Formula & Space group & System & Functional & Remark & Result & lab value \\
\hline
Y2Sc2InN5 & R3m & -2.25% uniaxial strain along [0001], other dimensions held & PET-OMAD-S (machine-learned potential) & - & total energy per atom referenced to zero strain 7.053 meV/atom; applied uniaxial stress (σ > 0 for tension) -7.933 GPa & - \\
SrPbTi2O6 & Pmn21 & - & DFT (PBE) & doubtful & conduction-band effective mass 0.66 m_0 & - \\
ZrSSe & P3m1 & - & PET-OMat-S+D3(BJ) (machine-learned potential) & - & average volume per atom 23.2 A^3/atom & - \\
Mg2ZnO3 & P-3m1 & +3% biaxial strain in the (0001) plane & PBE+D3(BJ) & doubtful & direction-averaged hole mass mh (harmonic mean) 1.592 m_0 & - \\
In2Sc5N7 & I-4m2 & - & MACE-MPA-0 (machine-learned potential) & - & E_form -1.16 eV/atom & - \\
rhombohedral BiFeO3 & R3c & +3.6% biaxial strain in the (0001) plane & PET-OMat-S (machine-learned potential) & - & average volume per atom 13.6 A^3/atom & unstrained BiFeO3 (R3c): volume = 12.40 Å³/atom (10 K, diffraction) \\
Cd3HgTe4 & P-43m & at 2 GPa & SevenNet-0 (machine-learned potential) & - & average volume per atom 34.8 A^3/atom & - \\
Cd4GeSiO8 & P3m1 & - & SevenNet-l3i5 (machine-learned potential) & - & lowest zone-centre optic mode frequency (negative when imaginary) 27.42 cm⁻¹ & - \\
SnGeO2 & - & free-standing 2D crystal & DFT (PBE) & - & average nearest-neighbor distance 1.986 angstrom; z_max − z_min of the atomic positions 2.574 angstrom; lattice constant a 5.070 angstrom; lattice parameter b 5.485 angstrom; Sn-site bond length averaged over the 3 nearest neighbours 2.165 angstrom & - \\
CuTe2Cl & - & free-standing 2D crystal, +1.2% biaxial strain in its plane & HSE06+D3(BJ) & - & electron affinity χ 3.98 eV & - \\
HfZrGe2O8 & P2 & -0.5% biaxial strain in the (100) plane & DFT (r2SCAN) & - & average volume per atom 12.1 A^3/atom & - \\
C14 ScFe2 & P63/mmc & no spin & DFT (LDA) & doubtful: it includes the strain energy of another functional's geometry & energy relative to the ferromagnetically initialized state 42.39 meV per Fe atom & - \\
ZrPtSe2Te2 & - & free-standing 2D crystal & DFT (LDA) & - & average nearest-neighbor distance 2.584 angstrom; z_max − z_min of the atomic positions 3.607 angstrom; lattice constant a 3.784 angstrom; lattice parameter b 6.190 angstrom; Pt-site bond length averaged over the 6 nearest neighbours 2.626 angstrom & - \\
TiTaNb2Co4 & Amm2 & -1.6% uniaxial strain along [001] & DFT (PBEsol) & - & lattice constant a 4.172 angstrom; lattice parameter b 6.573 angstrom; c lattice constant 7.762 angstrom; crystal density 10.15 g/cm3; average nearest-neighbor distance 2.527 angstrom; min. Ti–1NN distance 2.518 angstrom & - \\
BaCaHf2O6 & P4/mmm & - & DFT (PBEsol) & doubtful: it includes the strain energy of another functional's geometry & E_form -3.32 eV/atom & - \\
RuCo2NiSi8 & R3m & -2% uniaxial strain along [0001] & DFT (PBEsol) & - & density of states within about 0.4 eV of the Fermi energy 0.333 states/eV per atom & - \\
Ni3Sn3Sb & Cm & - & SevenNet-0 (machine-learned potential) & - & average volume per atom 18.3 A^3/atom & - \\
RuVSi4 & P4/mmm & - & DFT (PBEsol) & - & average volume per atom 14.4 A^3/atom & - \\
GaAl3N4 & P3m1 & - & HSE06@PBE & - & computed E_gap 4.71 eV & GaAl3N4 (alloy, P63mc): band gap = 5.2 eV (film, doped, 295 K, photoluminescence) \\
rock-salt CdTe & - & - & MACE-MPA-0 (machine-learned potential) & - & average volume per atom 29.0 A^3/atom & CdTe (F-43m): volume = 34.01 Å³/atom (diffraction) \\
AlAsS2Se2 & P-4 & -2% uniaxial strain along [110] & PBE+D3(BJ) & doubtful: the differences between the cells may be largely numerical noise or rounding & conduction-band effective mass 0.74 m_0 & - \\
low cristobalite (SiO2) & - & +2.4% uniaxial strain along [100] & non-SCC DFTB (tight binding) & - & total energy per atom referenced to zero strain 1.720 meV/atom; applied uniaxial stress (σ > 0 for tension) 1.723 GPa & - \\
Cd4Mg2S3Se3 & P-3m1 & - & DFT (r2SCAN) & - & average volume per atom 20.8 A^3/atom & - \\
BaMnPBi & I4/mmm & - & DFT (PBEsol) & - & computed E_gap 0.00 eV & - \\
Ta4RuS8 & P-3m1 & +1.5% biaxial strain in the (0001) plane & PBE+D3(BJ) & - & lattice strain Δd/d0 of the (0001) planes -0.673 % & - \\
PbGe & F-43m & - & DFT (PBEsol) & - & average volume per atom 31.6 A^3/atom & - \\
Ge3Si8C & Cm & -4.5% uniaxial strain along [100], other dimensions held & PET-OMAD-S (machine-learned potential) & - & total energy per atom referenced to zero strain 14.30 meV/atom; applied uniaxial stress (σ > 0 for tension) -5.176 GPa & - \\
Li2MnCoAs2 & P-4m2 & - & DFT (PBE) & doubtful & average volume per atom 15.0 A^3/atom & - \\
Cu2AlGaO4 & P312 & - & DFT (PBEsol) & - & average volume per atom 10.4 A^3/atom & - \\
tetragonal BaTiO3 & - & +0.8% biaxial strain in the (110) plane & PBEsol0 & - & computed min. direct gap 4.320 eV & unstrained BaTiO3 (tetragonal, P4mm): smallest direct gap = 3.13 eV (single crystal, 298 K, from k^2 extrapolation, optical absorption edge) \\
CdPbSeTe & R3m & - & PET-OMAD-S (machine-learned potential) & - & lowest zone-centre optic mode frequency (negative when imaginary) 12.99 cm⁻¹ & - \\
In2GaAlS6 & P-6m2 & - & DFT (PBE) & - & average volume per atom 21.4 A^3/atom & - \\